Simulation summary

compound, symmetry, system, experiment, method, remark, result
cubic perovskite barium metasilicate, -, -, -, r²SCAN, -, volume 10.9 Å³ per atom
Al2N5Sc2Y, No. 160, -, -, GGA-PBEsol, -, bulk modulus 212 GPa
post-perovskite magnesium metagermanate, No. 63, +1% (100) biaxial strain, -, r²SCAN, -, longest distance from O to its first shell of neighbours 2.034 Å; strain normal to the (100) plane -0.208 %
Cl6NaRbTe, No. 149, -, -, GGA-PBEsol, without LO-TO splitting, top optical phonon 275 cm⁻¹
C2CaCu2, No. 70, -, -, r²SCAN, -, energy of formation 0.57 eV per atom
MgSnO3, P21/m, -2.4% uniaxial strain along [010], -, optB88-vdW, -, volume 13.7 Å³ per atom
Cs2I5Cl, R-3m, -, -, r²SCAN0, -, energy of mixing from CsCl3 and CsI3 in the R-3m structure 68.20 meV/atom
ordered LaIn0.5Ga0.5O3, No. 148, -, -, r²SCAN, -, highest zone-centre vibration of the computed cell 679.7 cm⁻¹
AgCuGaSc, No. 216, -, -, GGA-PBEsol, -, lowest optical phonon at the zone centre (negative if imaginary) 107.9 cm⁻¹
high-pressure orthorhombic iron tetraphosphide, -, -, volume 14.13 Å³/atom (diffraction), HSE, -, volume 13.9 Å³ per atom
ordered In0.5Al0.5As0.5Sb0.5, No. 25, +1.2% [010] uniaxial strain, -, MACE-MPA-0 (machine-learned potential), -, volume 29.3 Å³ per atom
bismuthinite (bismuth sulfide), -, +1.5% (100) biaxial strain, "unstrained Bi2S3 (orthorhombic, Pnma): band gap 1.3 eV", HSE06+D3(BJ), -, calculated band gap 1.89 eV
ordered W0.5Mo0.5Se2, No. 160, lattice fixed to that of WMoS4, "W0.5Mo0.5Se2 (monolayer, P63/mmc): optical gap 1.65 eV (monolayer, 12 K, photoluminescence)", DD-RSH-CAM, -, calculated band gap 1.07 eV
Cs2F5OV, No. 107, -, -, GGA-PBEsol, -, energy of formation -2.87 eV per atom
I6NaRbTe, No. 149, -, -, r²SCAN, -, energy of formation -0.93 eV per atom
AgCaH4Rb, No. 107, -, -, GW (G0W0 from HSE06), -, calculated smallest direct gap 4.097 eV
Ga7NP6, R3m, -, -, r²SCAN, doubtful: the gap is so narrow that the bands may be crossed or inverted, calculated band gap 0.04 eV
Mn6N, No. 162, +1.6% (0001) biaxial strain, -, PBEsol+DMFT, -, calculated band gap 0.00 eV
NbRu2Ti, No. 63, -, -, PET-OMat-S (machine-learned potential), -, shear modulus (Hill average) 66.07 GPa; Young's modulus (Hill average) 179.8 GPa; Poisson's ratio (Hill average) 0.361; longitudinal speed of sound in a polycrystal 5.722 km/s; transverse speed of sound in a polycrystal 2.672 km/s; elastic Debye temperature 360.1 K
Hf2AlC, R3m, -, -, r²SCAN+SOC, -, density of states within about 0.2 eV of the Fermi level 0.274 states/eV per atom; mean Fermi velocity 5.713 10⁵ m/s
Ni2PdSn4, No. 166, under 4 GPa, -, MACE-MPA-0 (machine-learned potential), without LO-TO splitting, top optical phonon 211 cm⁻¹
Nb4Si3GeSe4, I-42m, -, -, MVS, -, calculated band gap 0.00 eV
NaLi3Br4, Pm-3m, -, -, GGA-PBEsol, -, transverse speed of sound in a polycrystal 2.181 km/s; elastic Debye temperature 258.7 K
TaNb3Ni2, Amm2, -2.4% biaxial strain in the (100) plane, -, HSE, -, lowest optical phonon at the zone centre (negative if imaginary) 118.3 cm⁻¹
GeO4Ti, No. 65, -, -, r²SCAN, -, density 5.143 g/cm³; mean distance to the nearest neighbour 1.909 Å; lattice constant a 6.389 Å; lattice constant b 6.425 Å; lattice constant c 2.902 Å; mean distance from the Ti site to its 6 nearest neighbours 1.953 Å
Ag2CaP, No. 8, -, -, PET-OMat-S (machine-learned potential), -, energy of formation -0.37 eV per atom
ordered CdSe0.8Te0.2, No. 12, -, -, PET-OMAD-S (machine-learned potential), -, volume 23.3 Å³ per atom
CuHfNbRu, No. 47, -, -, r²SCAN, -, "density of states within about 0.2 eV of the Fermi level 0.547 states/eV per atom; mean Fermi velocity 4.769 10⁵ m/s; Drude plasma energy (mean over directions) 4.848 eV; resistivity times mean free path, ρλ (mean over directions) 11.46 10⁻¹⁶ Ω m²"
ordered In0.5Ga0.5N, No. 115, -, -, PET-MAD-S 1.6+D3(BJ) (machine-learned potential), -, energy of mixing from GaN and InN in the F-43m structure 49.23 meV/atom
NaRbSe2Zn, No. 119, -, -, GGA-PBEsol, -, calculated band gap 1.28 eV
CuPdScSn, No. 216, -, -, PET-MAD-S 1.6 (machine-learned potential), -, shear modulus (Hill average) 40.48 GPa; Young's modulus (Hill average) 108.1 GPa; elastic constant C11 134.6 GPa; elastic constant C12 96.60 GPa; elastic constant C44 66.78 GPa; Poisson's ratio (Hill average) 0.335
Mo3PtRh2, No. 123, -, -, SevenNet-0 (machine-learned potential), -, lowest optical phonon at the zone centre (negative if imaginary) 63.08 cm⁻¹